Computed values

InB₃Al₂N₆ (P3m1, trigonal) by PET-OMAD-S (machine-learned potential) (remark: without LO-TO splitting) => highest Γ-point phonon frequency 1216 cm-1
In₃GaSbAs₃ (R3m, rhombohedral) by PET-OMat-S (machine-learned potential) => C44 22.55 GPa, polycrystalline Poisson's ratio ν (Hill average) 0.269, calculated Vickers hardness (empirical relation) 3.913 GPa, polycrystalline longitudinal elastic wave velocity vl 3.927 km s⁻¹, shear sound speed (polycrystalline) 2.209 km s⁻¹, ΘD (elastic) 236.2 K
Sn₃In₂O₆ (I4/mmm, tetragonal) by PBEsol => heat of formation -1.08 eV atom⁻¹
Cd₄P₆ICl (C2, monoclinic), (010) plane strained biaxially by +1.6% by PBE => electron effective mass 0.32 mₑ
SrGa₂ (P6/mmm, hexagonal), -0.8% strain applied along the [11̄00] axis by r2SCAN (remark: without LO-TO splitting) => highest Γ-point phonon frequency 226 cm-1
AlB2-type VB2 (P6/mmm) by PBEsol => heat of formation -0.80 eV atom⁻¹; vs measured: formation enthalpy = -203.9 kJ/mol (hexagonal)
In₂GaAsSb₂ (Imm2, orthorhombic), using the In₂GaPSb₂ cell parameters by PBE => average nearest-neighbor distance 2.621 Å, average nearest-neighbor distance at the 4-coordinate As site 2.604 Å
Hf₃W₂Si₃ (P6₃/mcm, hexagonal) by PBEsol => average volume per atom 16.3 A^3/atom
K₂SeO (P6₃mc, hexagonal), +1.6% strain along the [0001] axis, no transverse cell relaxation by r²SCAN+D4 => calculated band gap 1.31 eV
Mo₄SSe₇ (Cm, monoclinic), 3 GPa by PBE0@PBE => calculated band gap 1.60 eV
ZrPtNi₂Si₄ (Pm, monoclinic) by MACE-MPA-0 (machine-learned potential) (remark: doubtful: it relaxed to a cell whose proportions differ from the given one's by over 8%) => lowest optical phonon frequency at Γ (imaginary shown as negative) 76.03 cm-1
GaAlNP (P3m1, trigonal), (0001) plane strained biaxially by -2% by PBE => calculated band gap 0.00 eV
monoclinic InSe (C2/m) by GW (G0W0 from PBE) => calculated lowest direct bandgap 1.827 eV; vs measured: InSe (rhombohedral, R3m): smallest direct gap = 1.35 eV
Ba₃Ti₂ZrO₉ (Cmmm, orthorhombic) by WC => calculated band gap 2.01 eV
CoInCu (P3m1) by PBEsol => net magnetization 0.00 μB/atom
Sc₂Ti₂O₇ (Fd3̄m, cubic) by MACE-MPA-0 (machine-learned potential) => GH 96.86 GPa, E_Hill 248.7 GPa, C11 367.5 GPa, C12 104.1 GPa, C44 78.71 GPa, polycrystalline Poisson's ratio ν (Hill average) 0.284
BaMnSb₂ (I4/mmm, tetragonal) by PBEsol => largest atomic spin magnetic moment 3.621 μ_B; vs measured: ordered moment = 3.95 μB (for Mn, at 4 K, by neutron diffraction, on a single crystal)
GaInPSb (R3m, rhombohedral), -0.8% strain applied along the [0001] axis by PBEsol => average transverse strain 0.167 %
SnGeO4 (P2/c), -3.6% biaxial strain in the (100) plane by r2SCAN (remark: without LO-TO splitting) => highest Γ-point phonon frequency 826 cm-1
Ga₄Se₃Te₃ (P2/m, monoclinic) by PBE+D3(BJ) => average volume per atom 23.4 A^3/atom
KSc₃VP₄ (P4̄3m, cubic), (001) plane strained biaxially by +2.4%, remaining dimensions unchanged by LDA => mean density of states in a window of roughly ±0.2 eV centred on EF 1.174 states/eV per atom, elastic strain energy 9.425 meV atom⁻¹, average in-plane normal stress (+ tensile, − compressive) 2.403 GPa
Sr2MnO4 (I4/mmm) by PBE+U => largest atomic spin magnetic moment 3.017 μ_B; vs measured: ordered moment = 2.42 μB (K2NiF4 type, for Mn, along c, neutron diffraction)
MnCr₂O₄ (F4̄3m, cubic) by SevenNet-0 (machine-learned potential) => average volume per atom 11.3 A^3/atom; vs measured: MnCr2O4 (Fd-3m): volume = 10.72 Å³/atom (diffraction)
SnSi₅Ge₆ (C2, monoclinic) by PBEsol => average volume per atom 22.3 A^3/atom
PtPdSi (F4̄3m, cubic) by PET-OMat-S (machine-learned potential) => average volume per atom 15.7 A^3/atom
In2GaAlO6 (Cm), -1% biaxial strain in the (001) plane by HSE06@PBE => calculated lowest direct bandgap 3.518 eV
SnSi₃Ge₄ (Cm, monoclinic), (001) plane strained biaxially by -0.8% by r2SCAN => calculated band gap 0.23 eV
AgLiClBr (P3m1, trigonal) by PBE => lowest optical phonon frequency at Γ (imaginary shown as negative) 38.72 cm-1
CaF2 (P42/mnm), +1.2% biaxial strain in the (001) plane by PBE => static εr 6.6; vs measured: unstrained CaF2 (phase not stated): static permittivity = 6.8 (single crystal, 303 K, as-cleaved, at 100 Hz and 1 MHz)
In₆BP₅As₂ (I4mm, tetragonal) by r2SCAN => mean density of states in a window of roughly ±0.4 eV centred on EF 0.325 states/eV per atom
hcp Cu, initially P3̄m1 by LDA (remark: doubtful: it includes the strain energy of another functional's geometry) => total energy relative to the hexagonal close-packed (A3) phase 0.070 meV atom⁻¹
Mn₂Co₅Pt (P4/mmm, tetragonal) by PBEsol (remark: doubtful) => net magnetization 0.58 μB/atom